Simulation summary

We ran HSE06 on YLu₂ScO₆ (#146) and found that its theoretical largest Eg near the Fermi energy is 6.196 eV and its theoretical HOMO-LUMO gap is 6.196 eV.

We ran HSE06 on copper-site lead (Pb_{Cu}) in AgCuCdSiTe₄ (#82) (12.5% Pb) (remark: doubtful: the k-mesh, or the interpolation on it, may be too coarse) and found that its theoretical largest Eg near the Fermi energy is 1.060 eV.

We ran mBJ on tin-site sodium (Na_{Sn}) in Sn₆SiO₈ (#119) (1 in 12) (remark: doubtful: the moment doesn't fit the electron count, so bands are partly filled on this k-mesh) and found that its theoretical largest Eg near the Fermi energy is 1.437 eV and its theoretical HOMO-LUMO gap is 0.000 eV.

When Sn substituting for Ta in LiTaO3 (Cmcm) (1 in 6) is calculated with HSE06@PBE, the theoretical largest Eg near the Fermi energy is 3.219 eV, the theoretical HOMO-LUMO gap is 0.898 eV, the total magnetization of the cell is 0.997 μB and the highest spin magnetic moment among all atomic sites is 0.361 μB. Experimentally, undoped LiTaO3 (near-stoichiometric ferroelectric LiTaO3, R3c) has an optical gap of 4.7 eV (UV-visible-NIR absorption).

When Sr₇H₁₂Br₂ (#174) is calculated with CAM-B3LYP, the theoretical largest Eg near the Fermi energy is 8.121 eV and the theoretical HOMO-LUMO gap is 8.121 eV.

We ran r²SCAN+D3(BJ)-ATM on zinc-site vanadium in wurtzite-stannite Cu₂ZnGeS₄ (1 in 4) and found that its theoretical largest Eg near the Fermi energy is 0.394 eV and its theoretical HOMO-LUMO gap is 0.394 eV. Experimentally, undoped Cu2ZnGeS4 (orthorhombic, Pmn21) has a band gap of 2.0 eV.

We ran GW (G0W0@r²SCAN) on ZnO (I4cm) and found that its theoretical largest Eg near the Fermi energy is 2.618 eV and its theoretical HOMO-LUMO gap is 2.618 eV. As measured, ZnO (P63mc) has a band gap of 3.2 eV (bulk).

We ran PBE0 on Li₂AgInCl₆ (#146) and found that its theoretical largest Eg near the Fermi energy is 4.570 eV and its theoretical HOMO-LUMO gap is 4.570 eV.